Computed values

CrRbTeO6 (space group P312, #149), at a pressure of 10 GPa by PBEsol => (V − V0)/V0 -16.58 %
tin telluride (space group P6_3/mmc, #194) by r2SCAN => elastic tensor component C33 82.17 GPa, elastic tensor component C44 35.26 GPa, ν_VRH 0.281, aggregate compressional wave velocity VP 3.307 km/s, polycrystalline shear wave velocity 1.825 km/s, Debye temperature (elastic) 188.9 K; vs lab value: SnTe (Fm-3m): Poisson's ratio 0.267 (isotropic average of measured elastic constants), longitudinal speed of sound 3.23 km/s (298 K), transverse speed of sound 1750 m/s (ultrasonic pulse echo); SnTe (rock salt, Fm-3m): Debye temperature 150 K (300 K)
Al2CrMo3C2 (space group P3m1, #156) by LDA => DOS near EF (about ±0.2 eV) 0.665 states/eV per atom
BaMgSeSO8 (space group R3) by HSE06 => computed band-gap energy 6.46 eV
C6H12N2PdS4 (space group P-1, #2), at a pressure of 1.5 GPa by DD-r2SCANH => computed band-gap energy 4.28 eV
In4ZnP4Se (space group R3m, #160) by r2SCAN50 (remark: doubtful: the k-mesh, or the interpolation on it, may be too coarse) => computed band-gap energy 3.63 eV
AlZn3Pt4 (space group I4/mmm, #139) by TM => DOS near EF (about ±0.2 eV) 0.215 states/eV per atom
LaO2 (space group Fm-3m) by r2SCAN-L => cell volume per atom 15.7 Å³ per atom
TiTaIrNi5 (space group Pmm2), -0.5% biaxial strain in the (010) plane by HSE12 => computed band-gap energy 0.00 eV
WMoZrO8 (space group Cm, #8), uniaxial strain ε = -1.5% along [010] by evGW0@PBEsol => computed Eg^dir 4.993 eV
ReRb2CsO4 (space group I-4, #82) by B1WC => computed band-gap energy 3.26 eV
MnCo2B4 (space group Immm) by MACE-MPA-0 (machine-learned potential) => formation energy from the elements -0.37 eV atom⁻¹
Ni4Pt2Mn (space group C2/m, #12) by PBEsol => DOS near EF (about ±0.2 eV) 1.418 states/eV per atom, spin polarization around the Fermi energy -40.89 %, maximum atom-resolved spin moment 3.413 μB
PbIn2HgI3Cl (space group P1, #1), P1 ordering, 40% unlike pairs by r2SCAN => formation energy from the elements -0.73 eV atom⁻¹
K3ClBr2 (space group P-3m1, #164) by PBEsol => bulk elastic modulus 16 GPa
C2H7ClN4O4S (space group P-1) by HISS => computed Eg^dir 5.087 eV